Mn4AuZnN2 (Amm2) / r2SCAN / volume per atom 12.3 Å^3/atom
GdI4 (C2/m) / r²SCAN+rVV10 / volume per atom 50.8 Å^3/atom
La4NiB14 (P4/mnc) / r2SCAN / volume per atom 11.7 Å^3/atom
Y2Pd12As7 (P-3) / r2SCAN / volume per atom 16.9 Å^3/atom
C10H14MgN4O8 (P-1) / r²SCAN+rVV10 / volume per atom 9.0 Å^3/atom; vs measured: volume = 9.69 Å³/atom (293 K, diffraction)
MgNi6Al8 (R-3) / r2SCAN / volume per atom 13.8 Å^3/atom
LaCuC (C2/m) / r2SCAN / volume per atom 18.9 Å^3/atom
MgAg2Sb (P4/mmm) / r2SCAN / volume per atom 19.9 Å^3/atom
Y5PdIn2 (Pbam) / r2SCAN / volume per atom 27.5 Å^3/atom
C6H11N3 (C2/c) / r²SCAN+rVV10 / volume per atom 8.1 Å^3/atom; vs measured: volume = 8.64 Å³/atom (193 K, diffraction)
TaWO5 (C2/c) / r²SCAN+U / volume per atom 12.2 Å^3/atom
Ca2Cu6As5 (I4/mmm) / r2SCAN / volume per atom 17.1 Å^3/atom
ZrIr6Al5 (Cmmm) / r2SCAN / volume per atom 14.3 Å^3/atom
Ba2Pd4AgGa3 (P-4m2) / r2SCAN / volume per atom 21.6 Å^3/atom
ScMg3Ag2 (P63/mmc) / r2SCAN / volume per atom 20.1 Å^3/atom
Sc3Pt4In4 (Immm) / r2SCAN / volume per atom 19.7 Å^3/atom